First-principles data

[DD-RSH-CAM] monoclinic ordered AgAlSe1.5S0.5 (C2, No. 5): computed DD-RSH-CAM band gap = 3.13 eV
[DD-RSH-CAM] ZnGa2GeN4 (I-42m): computed DD-RSH-CAM band gap = 3.49 eV [experiment: ZnGa2GeN4 (alloy, P63mc): band gap = 3.02 eV]
[DD-RSH-CAM] chalcopyrite magnesium germanium arsenide, against: GaAs: computed DD-RSH-CAM band gap = 1.69 eV
[DD-RSH-CAM] La2W3O12 (C2/c): computed DD-RSH-CAM band gap = 6.94 eV
[DD-RSH-CAM] cubic ordered Mg0.75Zn0.25S (P-43m, No. 215): computed DD-RSH-CAM band gap = 5.10 eV
[DD-RSH-CAM] orthorhombic MgAl2SiN4 (Pmn2_1, No. 31): computed DD-RSH-CAM band gap = 6.58 eV
[DD-RSH-CAM] cubic AgTaF6 (silver hexafluorotantalate) (Fm-3m, No. 225): computed DD-RSH-CAM band gap = 9.78 eV
[DD-RSH-CAM] monoclinic ZrSi2O6 (C2/c, No. 15): computed DD-RSH-CAM band gap = 9.18 eV
[DD-RSH-CAM] trigonal BaZnO2 (barium zincate) (P3_121, No. 152): computed DD-RSH-CAM band gap = 5.44 eV
[DD-RSH-CAM] Ba4Nb2O9 (P63/m): computed DD-RSH-CAM band gap = 6.81 eV
[DD-RSH-CAM] BaPo (Fm-3m): computed DD-RSH-CAM band gap = 2.44 eV
[DD-RSH-CAM] tetragonal Ba2SrTi2O7 (I4/mmm, No. 139): computed DD-RSH-CAM band gap = 4.59 eV
[DD-RSH-CAM] monoclinic Pb2CdTeO6 (P2_1/c, No. 14): computed DD-RSH-CAM band gap = 4.17 eV
[DD-RSH-CAM] rhombohedral ZnAlSbTe (R3m, No. 160): computed DD-RSH-CAM band gap = 2.28 eV
[DD-RSH-CAM] monoclinic Mg2CdSe3 (Cc, No. 9): computed DD-RSH-CAM band gap = 3.61 eV
[DD-RSH-CAM] orthorhombic barium disilicide (Pnma, No. 62): computed DD-RSH-CAM band gap = 1.26 eV [experiment: band gap = 1.3 eV]
[DD-RSH-CAM] InSiSe3 (P-31m): computed DD-RSH-CAM band gap = 1.91 eV
[DD-RSH-CAM] orthorhombic zinc silicon nitride, atoms: as cut: computed DD-RSH-CAM band gap = 5.61 eV
[DD-RSH-CAM] CrVO4-type thallium(III) phosphate: computed DD-RSH-CAM band gap = 4.13 eV
[DD-RSH-CAM] chalcopyrite CuBSe2: computed DD-RSH-CAM band gap = 2.62 eV
[DD-RSH-CAM] tetragonal KInTe2 (I4/mcm, No. 140): computed DD-RSH-CAM band gap = 2.02 eV
[DD-RSH-CAM] Sc4Ti3O12 (P-1): computed DD-RSH-CAM band gap = 5.53 eV
[DD-RSH-CAM] orthorhombic CdAlSbTe (Pmn2_1, No. 31): computed DD-RSH-CAM band gap = 2.30 eV
[DD-RSH-CAM] orthorhombic magnesium germanium nitride: computed DD-RSH-CAM band gap = 4.88 eV [experiment: MgGeN2 (Pna21): band gap = 4.28 eV (film, optical transmittance)]